Formula	Symmetry	System	Theory	Remark	Result	experimental value
C10H22MnN4O16P4	P-1, triclinic	at 5 GPa	rVV10	-	maximum local spin moment 4.267 μB	-
PbZn5S4Te2	R3, rhombohedral	-	GW (G0W0@r2SCAN)	-	E_onset (α = 10 μm⁻¹) 3.627 eV; R at 589 nm 20.41 %; 589 nm refractive index 2.648; imaginary part of the refractive index at 589 nm 0.000; 193 nm refractive index 2.324; imaginary part of the refractive index at 193 nm 1.969	-
BaMgAg	P4/nmm	-	DFT-r2SCAN	-	ρ_calc 4.696 g/cm^3; mean nearest-neighbour distance 3.101 Å; unit-cell parameter a 4.713 Å; lattice parameter c 8.580 Å; mean distance between the silver site and the 4 closest atoms 2.879 Å	-
Ni3Co4Pt3	P3m1, trigonal	-	MACE-MPA-0 (machine-learned potential)	-	bulk modulus B 215 GPa	-
Zr3HfCN3	P4/mmm, tetragonal	-	MS-PBEl	-	DOS within ~0.2 eV of EF 0.277 states/eV per atom	-
BeSiSb2	Amm2	-	SevenNet-l3i5 (machine-learned potential)	-	polycrystalline shear wave velocity 2.206 km s⁻¹; Debye temperature from elastic wave velocities 252.8 K	-
Cd4Mg3ZnS2Te6	Cm, monoclinic	strained +1.5% in shear between [010] and [100]	DFT-r2SCAN	-	theoretical smallest valence-to-conduction band gap at the same k-point 1.458 eV	-
FePt2Co	Pmmm	-	rVV10	doubtful	magnetocrystalline anisotropy energy (positive for an easy axis) -0.384 meV atom⁻¹; magnetocrystalline anisotropy constant K (K > 0 for an easy axis) -4.359 MJ/m³	-
CaGaF5	Immm	-	DFT-PBEsol	doubtful	direction-averaged hole mass mh (harmonic mean) 6.943 m0	-
CaIrO3-type manganese metagermanate	-	-	DFT-r2SCAN	not the ground state	E_f -1.84 eV per atom	-
Ag2ZnSiS2Te2	Fmm2, orthorhombic	-	SG4	-	theoretical energy gap 0.00 eV	-
HfZrGe2O8	Cm, monoclinic	-	SevenNet-0 (machine-learned potential)	without LO-TO splitting	maximum zone-center phonon frequency (no LO-TO splitting) 887 cm^-1	-
PtPd3Ni4	I4/mmm, tetragonal	-	TM	-	magnetization M 0.55 μ_B/atom	-
Ba2RuPdZn	Imm2, orthorhombic	cell parameters taken from Ca2RuPdZn	DFT-r2SCAN	-	theoretical energy gap 0.00 eV	-
HfTa2CrC4	C2/m, monoclinic	-	DFT-HSE06	-	magnetization M 0.30 μ_B/atom	-
InGa4N5	Cm, monoclinic	at 3 GPa	PET-OMAD-S (machine-learned potential)	-	mean atomic volume 11.9 Å3/atom	-
beta-Y2NCl3	C2/m	-	DFT-HSE06	-	theoretical smallest valence-to-conduction band gap at the same k-point 3.774 eV	-
Y2Cu4Bi5	I4/mmm, tetragonal	cell parameters taken from Y2Cu4Sb5	DFT-HSE06	-	theoretical energy gap 0.00 eV	-
thiourea	P2_1/c, monoclinic	at 4 GPa	r2SCAN+D3(BJ)	-	mean atomic volume 9.7 Å3/atom	CH4N2S (P21/c) at ambient pressure: volume = 11.88 Å³/atom (diffraction)
La2Se2HF	P-6m2, hexagonal	-	DFT-HSE06	-	mean atomic volume 20.4 Å3/atom	-
Ti2Pt3Rh3	R-3m, rhombohedral	cell parameters taken from Ti2Zn3Rh3	DFT-r2SCAN	-	DOS within ~0.2 eV of EF 0.528 states/eV per atom	-
TiRu6Ge6	P6/mmm	-	r2SCAN+rVV10	doubtful: it includes the strain energy of another functional's geometry	E_f -0.15 eV per atom	-
L12 TaCo3	-	-	EAM (force field)	-	Hill shear modulus 81.36 GPa; Hill-averaged Young's modulus 217.8 GPa; elastic constant C11 289.9 GPa; elastic constant C12 193.0 GPa; elastic constant C44 115.2 GPa; Poisson's ratio (Hill) 0.339	-
Na3ReO4	Imm2, orthorhombic	-	TASK	-	theoretical smallest valence-to-conduction band gap at the same k-point 2.633 eV	-